DFT results

## Mg3Hf2TiIr3Al3 (Imm2), -0.75% biaxial strain in the (001) plane
r²SCAN results
lattice constant a: 4.444 Å
lattice constant b: 13.32 Å
lattice constant c: 6.403 Å
density: 9.947 g/cm³
mean distance to the nearest neighbour: 2.692 Å
shortest distance from Al to its first shell of neighbours: 2.701 Å

## Zn4HgTe5 (#160), uniaxial strain ε = +3% along [1-100]
HSE06 results
volume: 31 Å³/atom

## AgLiS (#67)
PET-OMat-S+D3(BJ) (machine-learned potential) results
energy of formation: -0.8 eV/atom

## BiNO2F6 (Cmmm), at 6 GPa
rVV10 results
remark: doubtful: it relaxed to a cell whose proportions differ from the given one's by over 8%; without LO-TO splitting
top optical phonon: 2319 cm-1

## SnBi12O20 (#197), -3.6% axial strain along [111] at fixed cross-section
r²SCAN results
remark: without LO-TO splitting
top optical phonon: 655 cm-1

## MoMgN2 (#194), (0001)-plane biaxial strain: +3%, cell clamped out of plane
r²SCAN results
computed band gap: 0.4 eV

## Y2Se3 (R-3c)
AM05 results
hole mass (harmonic mean over directions): 0.423 m_e

## VS (P-6m2)
r²SCAN results
volume: 13 Å³/atom
experiment: VS (P63/mmc): volume = 14.21 Å³/atom (diffraction)

## SnKSb (#156)
PET-OMAD-S (machine-learned potential) results
energy of formation: -0.3 eV/atom

## TaRb3S2Se2 (#42)
PET-OMAD-S (machine-learned potential) results
lowest optical phonon at the zone centre (negative if imaginary): 37.34 cm⁻¹

## In2AuCa (#63)
HSE06 results
density of states within about 0.4 eV of the Fermi level: 0.245 states/eV per atom
highest zone-centre vibration of the computed cell: 178.3 cm⁻¹

## VK3O4 (#121), (001)-plane biaxial strain: +2%, cell clamped out of plane
r²SCAN results
remark: without LO-TO splitting
top optical phonon: 819 cm-1